Ba4Ge3O10 (I4/mmm) by DFT (PBEsol) => volume 13.0 Å³/atom
tetragonal Ca$_{3}$GeO$_{5}$ (I4/mcm) by SevenNet-0 (machine-learned potential) => volume 13.3 Å³/atom
tetragonal SnAg$_{3}$Pt$_{4}$ (I4/mmm), (110) in-plane biaxial strain of +1.2% by DFT (PBEsol) => volume 16.3 Å³/atom
monoclinic CuCsAs (C2/m), (100) in-plane biaxial strain of -1.5% by PET-OMAD-S (machine-learned potential) => volume 29.3 Å³/atom
Ni3AgSn2Bi (Cm) by r2SCAN meta-GGA => volume 17.9 Å³/atom
ZnB₂GeO₆ (#148) by MACE-MPA-0 (machine-learned potential) => volume 9.1 Å³/atom
orthorhombic Ru$_{5}$Mo (Cmmm) by DFT (PBEsol) => volume 13.7 Å³/atom
tetragonal Ni$_{6}$AlZr (P4/mmm) by MACE-MPA-0 (machine-learned potential) => volume 12.4 Å³/atom
tetragonal PbIrBa (P4/nmm), under an applied pressure of 4 GPa by r2SCAN meta-GGA => volume 27.2 Å³/atom
ScInS2 (R3m), at 1 GPa by r2SCAN meta-GGA => volume 22.3 Å³/atom
rhombohedral Cd$_{7}$S$_{3}$SeTe$_{3}$ (R3m) by r2SCAN meta-GGA => volume 24.0 Å³/atom
orthorhombic MnRb$_{2}$Br$_{4}$ (Fmmm), uniaxial [001] strain of -2% by r2SCAN meta-GGA => volume 34.2 Å³/atom
tetragonal Y$_{4}$CGa$_{2}$ (I4/mmm) by r2SCAN meta-GGA => volume 24.1 Å³/atom
cubic iron monosilicide (Pm$\bar{3}$m), (111) in-plane biaxial strain of +0.5% by vdW-DF3-opt2 => volume 10.3 Å³/atom
monoclinic ZnAg$_{2}$SiO$_{4}$ (Pc), (001) in-plane biaxial strain of -0.8% by PET-MAD-S 1.6 (machine-learned potential) => volume 12.9 Å³/atom; vs measured: unstrained ZnAg2SiO4 (Pc): volume = 12.98 Å³/atom (diffraction)
hexagonal ordered InTe$_{0.5}$Se$_{0.5}$ (P$\bar{6}$m2), P$\bar{6}$m2 configuration, 33% heteroatomic pairs by PET-MAD-S 1.6+D3(BJ) (machine-learned potential) => volume 32.1 Å³/atom
tetragonal ZrSc$_{2}$Cd (P4/mmm), (001) in-plane biaxial strain of +2.25% by r2SCAN meta-GGA => volume 23.3 Å³/atom
triclinic CH$_{8}$N$_{4}$O$_{4}$S (P$\bar{1}$) by r²SCAN+D3(BJ) => volume 8.5 Å³/atom
orthorhombic Zn$_{2}$AgMgTe$_{4}$ (Ama2) by r²SCAN+SOC => volume 30.5 Å³/atom
Zr2NiS4 (Cm) by SevenNet-0 (machine-learned potential) => volume 19.6 Å³/atom
rhombohedral Ti$_{3}$NiPt$_{2}$ (R3m) by r2SCAN meta-GGA => volume 17.7 Å³/atom
monoclinic InAuNi$_{4}$ (C2/m), under an applied pressure of 5 GPa by vdW-DF-C09 => volume 12.7 Å³/atom
rhombohedral CoLa$_{2}$SrBaTe$_{2}$O$_{12}$ (R3) by DFT (PBEsol) => volume 13.2 Å³/atom
LiNbRhIn (F-43m) by DFT (PBEsol) => volume 15.4 Å³/atom